Simulation summary

WV2C2 (R-3m) | DFT (PBEsol) (remark: without LO-TO splitting) | maximum zone-center phonon frequency (no LO-TO splitting) 653 cm-1
tetragonal hafnium(IV) chloride (HfCl4) (I-42m), using the TiCl4 cell parameters | r²SCAN+D3(BJ) (remark: without LO-TO splitting) | maximum zone-center phonon frequency (no LO-TO splitting) 384 cm-1
orthorhombic Zn4ScBa (Pmmm) | PET-OMat-S (machine-learned potential) (remark: without LO-TO splitting) | maximum zone-center phonon frequency (no LO-TO splitting) 205 cm-1
tetragonal Cu2ScLa (P4/mmm) | HSE06 hybrid DFT (remark: without LO-TO splitting) | maximum zone-center phonon frequency (no LO-TO splitting) 188 cm-1
Mn2CoGa (F-43m) | DFT (PBEsol) (remark: doubtful; without LO-TO splitting) | maximum zone-center phonon frequency (no LO-TO splitting) 289 cm-1
monoclinic LiH2I (P21/m) | HSE06+D3 (remark: doubtful; without LO-TO splitting) | maximum zone-center phonon frequency (no LO-TO splitting) 4309 cm-1
orthorhombic iodine(I) bromide (IBr) (Cmcm) | HSE06+D3 (remark: without LO-TO splitting) | maximum zone-center phonon frequency (no LO-TO splitting) 187 cm-1
hexagonal Rh5Mg (P-62m), -1% (0001) biaxial strain | DFT (PBEsol) (remark: without LO-TO splitting) | maximum zone-center phonon frequency (no LO-TO splitting) 336 cm-1
cubic AlCoIrZr (F-43m), +2.4% (001) biaxial strain | DFT (PBEsol) (remark: without LO-TO splitting) | maximum zone-center phonon frequency (no LO-TO splitting) 305 cm-1
orthorhombic Zr4Sn3HfN2 (Fmmm) | r2SCAN meta-GGA (remark: without LO-TO splitting) | maximum zone-center phonon frequency (no LO-TO splitting) 566 cm-1
Fr4Na4Te3Se (I4mm) | r2SCAN meta-GGA (remark: without LO-TO splitting) | maximum zone-center phonon frequency (no LO-TO splitting) 185 cm-1
Sr2Ru2NiIrAs4 (C222), -3.6% biaxial strain in the (010) plane, other dimensions held | r2SCAN meta-GGA (remark: without LO-TO splitting) | maximum zone-center phonon frequency (no LO-TO splitting) 310 cm-1
tetragonal RuSrSi3 (I4mm) | PET-OMat-S (machine-learned potential) (remark: without LO-TO splitting) | maximum zone-center phonon frequency (no LO-TO splitting) 353 cm-1
rhombohedral Cd3MgGe2O8 (R-3m) | r2SCAN meta-GGA (remark: without LO-TO splitting) | maximum zone-center phonon frequency (no LO-TO splitting) 748 cm-1
TiCr2Mn (F-43m) | MACE-MPA-0 (machine-learned potential) (remark: without LO-TO splitting) | maximum zone-center phonon frequency (no LO-TO splitting) 252 cm-1
rhombohedral Si5C3 (R3m) | non-SCC DFTB (tight binding) (remark: doubtful: it relaxed to a cell whose proportions differ from the given one's by over 8%; without LO-TO splitting) | maximum zone-center phonon frequency (no LO-TO splitting) 1033 cm-1
rhombohedral Rb4PI (R-3m) | DFT (PBEsol) (remark: without LO-TO splitting) | maximum zone-center phonon frequency (no LO-TO splitting) 191 cm-1
trigonal V2SnBaO8 (P-3m1) | PET-OMat-S (machine-learned potential) (remark: without LO-TO splitting) | maximum zone-center phonon frequency (no LO-TO splitting) 936 cm-1
cubic InIrNbLi (F-43m) | DFT (PBEsol) (remark: without LO-TO splitting) | maximum zone-center phonon frequency (no LO-TO splitting) 407 cm-1
tetragonal InTa3 (P4/mmm), +1.2% (100) biaxial strain | r2SCAN meta-GGA (remark: without LO-TO splitting) | maximum zone-center phonon frequency (no LO-TO splitting) 181 cm-1
tetragonal ZrHf3O8 (P-4m2), -0.75% (100) biaxial strain | r2SCAN meta-GGA (remark: without LO-TO splitting) | maximum zone-center phonon frequency (no LO-TO splitting) 676 cm-1
indium(II) telluride-II, -3% [111] uniaxial strain, lateral dimensions fixed | HSE06 hybrid DFT (remark: without LO-TO splitting) | maximum zone-center phonon frequency (no LO-TO splitting) 90 cm-1
orthorhombic Al4P2AsSb (Amm2) | N12 (remark: without LO-TO splitting) | maximum zone-center phonon frequency (no LO-TO splitting) 436 cm-1
cubic boron nitride (BN) (F-43m) | r²SCAN+D3(BJ) (remark: without LO-TO splitting) | maximum zone-center phonon frequency (no LO-TO splitting) 1052 cm-1; vs experiment: highest zone-centre phonon 1056 cm⁻¹ (zinc blende (cubic), Raman scattering)
trigonal PdV2SrO8 (P-3) | r2SCAN meta-GGA (remark: without LO-TO splitting) | maximum zone-center phonon frequency (no LO-TO splitting) 957 cm-1
B8 aluminium arsenide | BEEF-vdW (remark: without LO-TO splitting) | maximum zone-center phonon frequency (no LO-TO splitting) 388 cm-1; vs experiment: AlAs (zinc blende, F-43m): highest zone-centre phonon 363 cm⁻¹ (Raman)
cubic CuV7 (Im-3m) | DFT (PBEsol) (remark: without LO-TO splitting) | maximum zone-center phonon frequency (no LO-TO splitting) 309 cm-1
trigonal Ga3P2N (P3m1) | r2SCAN meta-GGA (remark: without LO-TO splitting) | maximum zone-center phonon frequency (no LO-TO splitting) 588 cm-1
tetragonal CoRuY4 (I422), using the Sc4RuCo cell parameters | PET-OMat-S (machine-learned potential) (remark: without LO-TO splitting) | maximum zone-center phonon frequency (no LO-TO splitting) 235 cm-1
tetragonal CuK4CsO2S (P4/mmm) | MACE-MPA-0 (machine-learned potential) (remark: without LO-TO splitting) | maximum zone-center phonon frequency (no LO-TO splitting) 619 cm-1
Ca3As2P (P-62m) | DFT (PBEsol) (remark: without LO-TO splitting) | maximum zone-center phonon frequency (no LO-TO splitting) 397 cm-1
matlockite-type BaFCl (P4/nmm), [001]–[110] shear strain: +3.6% | DFT (PBEsol) (remark: without LO-TO splitting) | maximum zone-center phonon frequency (no LO-TO splitting) 283 cm-1